Computed values

Task: estimate the PBEsol result for ordered Sc0.5Ga0.5N in Pmc21.
Answer: formation energy from the elements -1.1 eV/atom

Task: estimate the MACE-MPA-0 (machine-learned potential) result for AgCu2Al in I4/mmm.
Answer: formation energy from the elements -0.1 eV/atom

Q: What does HSE06 give for BaLaN in P4/nmm?
A: The formation energy from the elements is -0.7 eV/atom.

Q: What does MACE-MPA-0 (machine-learned potential) give for Mn4FeNi3 in Fmm2?
A: The formation energy from the elements is 0.0 eV/atom.

Q: What does r2SCAN+SOC give for Ta4ZrNbC2N4 in Cm?
A: The formation energy from the elements is -1.0 eV/atom.

Q: What does LDA give for Ni2CuZn5 in I4/mmm?
A: The formation energy from the elements is -0.2 eV/atom.

Q: What does SCAN+rVV10 give for ordered MgMo0.5W0.5Se4 in C2?
A: The formation energy from the elements is -0.5 eV/atom.

Task: estimate the PBEsol result for Zn3BiI3 in Pm.
Answer: formation energy from the elements -0.4 eV/atom

Q: What does rVV10 give for ordered GaTe0.25Se0.5S0.25 in Pm?
A: The formation energy from the elements is -0.5 eV/atom.

Task: estimate the AM05 result for LiAg2Ga3O6 in C2/m (remark: doubtful: it includes the strain energy of another functional's geometry).
Answer: formation energy from the elements -1.5 eV/atom

Task: estimate the r2SCAN+D4 result for Na2HgSiS4 in I-42m (remark: doubtful: it includes the strain energy of another functional's geometry).
Answer: formation energy from the elements -0.9 eV/atom

Q: What does TM give for CoNiAs in P-62m?
A: The formation energy from the elements is -0.3 eV/atom.

Q: What does SevenNet-0 (machine-learned potential) give for Ta2VPd9 in P-3m1?
A: The formation energy from the elements is -0.4 eV/atom.

Task: estimate the BLYP result for Zr6Cr3Ir2Pt in Cmmm (remark: doubtful: it includes the strain energy of another functional's geometry).
Answer: formation energy from the elements -0.5 eV/atom

Q: What does LDA give for PdGaSn in F-43m?
A: The formation energy from the elements is -0.4 eV/atom.

Q: What does PBEsol give for Ni2AuPb in P4/mmm?
A: The formation energy from the elements is 0.1 eV/atom.

Task: estimate the SevenNet-0 (machine-learned potential) result for Li2CdGeS3Se in Cm.
Answer: formation energy from the elements -0.8 eV/atom

Q: What does MACE-MPA-0 (machine-learned potential) give for Zr3SnSe8 in R-3m (remark: doubtful: it includes the strain energy of another functional's geometry)?
A: The formation energy from the elements is -1.0 eV/atom.

Task: estimate the LDA result for Mg2RuPtCu4 in I4/mmm (remark: doubtful: it includes the strain energy of another functional's geometry).
Answer: formation energy from the elements -0.1 eV/atom

Task: estimate the PET-OMAD-S (machine-learned potential) result for ordered LiSn0.5Ge0.5SeS in Fmm2.
Answer: formation energy from the elements -0.7 eV/atom

Q: What does RPA@PBEsol give for CoPtH6 in R-3 (remark: doubtful: it includes the strain energy of another functional's geometry)?
A: The formation energy from the elements is 0.3 eV/atom.

Q: What does SevenNet-l3i5 (machine-learned potential) give for Sr2Cu in I4/mmm?
A: The formation energy from the elements is 0.0 eV/atom.

Task: estimate the LDA result for ordered MgSiP0.5Sb0.5As in C2.
Answer: formation energy from the elements -0.2 eV/atom

Q: What does HSE06 give for In3Ga2P4Sb in R3m?
A: The formation energy from the elements is -0.3 eV/atom.

Task: estimate the r2SCAN result for Al2LaPtGa in I4mm.
Answer: formation energy from the elements -1.0 eV/atom

Task: estimate the PBEsol result for kesterite-type Cu2ZnGeTe4.
Answer: formation energy from the elements -0.1 eV/atom

Task: estimate the MACE-MPA-0 (machine-learned potential) result for PtCu3 in C2/m.
Answer: formation energy from the elements -0.1 eV/atom
When PtCu3 (Pm-3m) is measured, the formation enthalpy is -43.19 kJ/mol, or -0.1119 eV/atom (powder, direct synthesis calorimetry).

Q: What does HSE06 give for La2Ir2Cu in Immm (remark: doubtful: it includes the strain energy of another functional's geometry)?
A: The formation energy from the elements is -0.6 eV/atom.

Q: What does vdW-DF give for ordered LaCuGe0.5Sn0.5 in P-6m2 (remark: doubtful: it includes the strain energy of another functional's geometry)?
A: The formation energy from the elements is -0.6 eV/atom.

Task: estimate the HSE06 result for Nb2Cr3Mo in R-3m.
Answer: formation energy from the elements 0.6 eV/atom

Q: What does PBEsol give for Zr4Nb4SiGe3 in I4mm?
A: The formation energy from the elements is -0.8 eV/atom.

Task: estimate the PET-OMat-S (machine-learned potential) result for Pb3Cd2S2Se3 in R3m.
Answer: formation energy from the elements -0.5 eV/atom